DFT results

Task: estimate the DFT (PBEsol) result for Ti6Co5Ir (Immm) (+1% uniaxial strain along [010]).
Answer: lattice parameter along the a axis 4.191 Å, lattice parameter b 5.994 Å, c 12.55 Å, ρ 8.150 g/cm³, average distance from each atom to its closest neighbor 2.550 Å and smallest first-neighbour distance of iridium 2.604 Å

Task: estimate the DFT (PBEsol) result for Ti3HfC4 (Cmmm) (-2% biaxial strain in the (001) plane).
Answer: volume 10.2 Å³/atom

Q: What does DFT (r2SCAN) give for Ca2LaBiO6 (R-3)?
A: The G_Hill is 57.21 GPa, the Hill-averaged Young's modulus is 147.0 GPa, the c11 is 214.8 GPa, the c12 is 96.37 GPa and the c13 is 66.17 GPa.

As measured, unstrained TiS2 (C2/m) has a volume of 39.12 Å³/atom (diffraction).
Q: What does DFT (PBEsol) give for cubic TiS2 (Fd-3m) (-1.6% uniaxial strain along [001])?
A: The volume is 18.4 Å³/atom.

Q: What does DFT (LDA) give for URh5Al2 (I4/mmm)?
A: The formation energy is -0.81 eV/atom.

Task: estimate the SCAN+rVV10 result for MgTa2O6 (P42/mnm) (-4.5% biaxial strain in the (001) plane).
Answer: directionally averaged hole effective mass (harmonic mean) 1.735 m_0

Q: What does hybrid DFT (HSE06) give for AgCu2I4 (P-42m)?
A: The electronic density of states near the Fermi level (within about 0.2 eV) is 0.589 states/eV per atom.

Task: estimate the PBEsol+U+SOC result for CuAl3P2Se2 (P-4m2).
Answer: calculated smallest direct gap 1.366 eV

Q: What does PBEsol+SOC give for FePt6Ni (P4/mmm) (+2% equibiaxial strain in (001))?
A: The electronic density of states near the Fermi level (within about 0.2 eV) is 1.182 states/eV per atom, the maximum local spin moment is 3.127 μ_B and the maximum magnitude of the site-projected orbital moment is 0.092 μ_B.

Task: estimate the DFT (PBEsol) result for Sr6AgIn (I4/mmm) (under uniaxial strain of -1.5% in the [110] direction).
Answer: electronic density of states near the Fermi level (within about 0.2 eV) 0.949 states/eV per atom, strain energy Es 0.820 meV/atom and uniaxial stress σ (positive in tension) -0.379 GPa

Task: estimate the DFT (PBEsol) result for MgLa2FeO6 (R-3).
Answer: net magnetic moment μ 0.20 μ_B/atom

Task: estimate the DFT (PBEsol) result for Sr2Cu2BiSb (P-4m2).
Answer: softest optical mode frequency at q = 0 (negative if unstable) 27.17 cm⁻¹

Q: What does BEEF-vdW give for Co4Ni (Immm) (-0.8% equibiaxial strain in (100))?
A: The electronic density of states near the Fermi level (within about 0.2 eV) is 1.148 states/eV per atom, the spin polarisation near the Fermi level is -75.57 %, the maximum local spin moment is 1.711 μ_B, the strain energy Es is 1.766 meV/atom and the mean in-plane stress (negative in compression) is -3.178 GPa.

Q: What does rVV10 give for C6H4FNO2 (P-1) (at p = 1.5 GPa)?
A: The calculated energy band gap is 3.31 eV.

Q: What does SevenNet-0 (machine-learned potential) give for Hg4ZnSe2Te3 (R3m)?
A: The c44 is 8.49 GPa, the Poisson's ratio νH in the Hill approximation is 0.390, the longitudinal sound speed in the polycrystalline material is 2.591 km s⁻¹, the polycrystalline shear wave velocity is 1.099 km s⁻¹ and the θD from elastic constants is 115.6 K.

Task: estimate the DFT (r2SCAN) result for AlB5N6 (P3m1) ((10-10) plane strained biaxially by -3.6%, remaining dimensions unchanged).
Answer: strain energy Es 55.51 meV/atom and mean in-plane stress (negative in compression) -39.58 GPa

Q: What does DFT (r2SCAN) give for Pd6IrPt (P4/mmm) (remark: doubtful)?
A: The ρ is 14.32 g/cm³.

Q: What does HISS give for VCu7 (Fm-3m)?
A: The softest optical mode frequency at q = 0 (negative if unstable) is 92.61 cm⁻¹.

Q: What does hybrid DFT (HSE06) give for ZnAl2SiN4 (I-42m) (lattice parameters set to ZnAl2GeN4 values)?
A: The calculated smallest direct gap is 4.811 eV.

Task: estimate the SCAN result for SrPb2Te3 (P-3m1).
Answer: formation energy -0.90 eV/atom

Task: estimate the DFT (LDA) result for GaAlN2 (Cm) (-0.75% equibiaxial strain in (100)).
Answer: calculated smallest direct gap 3.217 eV

Task: estimate the HSE06+BSE result for K2NiF4-type Ca2GeO4 (I4/mmm) (-1.5% biaxial strain in the (001) plane).
Answer: refractive index at λ = 589 nm from the Bethe–Salpeter equation 2.014

Task: estimate the r2SCAN+D3(BJ) result for SbTeSe4 (C2/c) (-0.75% equibiaxial strain in (001)).
Answer: d_max from Te to its first coordination shell 2.804 Å and strain perpendicular to the (001) plane 0.667 %

As measured, C7H5IO2 (P21) at ambient pressure has a volume of 11.98 Å³/atom (153 K, diffraction).
Task: estimate the r2SCAN+D3(BJ) result for C7H5IO2 (P21) (at p = 1.5 GPa).
Answer: volume 10.7 Å³/atom

Task: estimate the DFT (PBEsol) result for Ta2Co3NiSi4 (C222).
Answer: net magnetic moment μ 0.03 μ_B/atom

Task: estimate the hybrid DFT (HSE06) result for CoRh6Pt (P4/mmm) (remark: doubtful: it includes the strain energy of another functional's geometry).
Answer: formation energy -0.06 eV/atom

Q: What does DFT (PBEsol) give for Ni9ZnAs2 (P4/mmm) (remark: without LO-TO splitting)?
A: The ω_max(Γ) is 292 cm⁻¹.

Q: What does SCAN give for MgTl2HfTe4 (P4/nbm)?
A: The effective mass of electrons is 0.40 m_0.

Task: estimate the DFT (r2SCAN) result for Au2In2Bi (P3m1).
Answer: volume 25.4 Å³/atom

Task: estimate the GW (G₀W₀@HSE06) result for KCdPS4 (I-4).
Answer: calculated energy band gap 4.78 eV

Q: What does DFT (PBEsol) give for Rb2AgP (Cmcm)?
A: The ρ is 4.255 g/cm³, the average distance from each atom to its closest neighbor is 2.946 Å, the lattice parameter along the a axis is 10.25 Å, the lattice parameter b is 7.796 Å, the c is 6.053 Å and the mean Rb-site bond distance (CN = 15) is 3.755 Å.

Task: estimate the MACE-MPA-0 (machine-learned potential) result for Nb7Ge (I4/mmm).
Answer: c44 24.10 GPa, Poisson's ratio νH in the Hill approximation 0.417, longitudinal sound speed in the polycrystalline material 5.131 km s⁻¹, polycrystalline shear wave velocity 1.934 km s⁻¹ and θD from elastic constants 250.9 K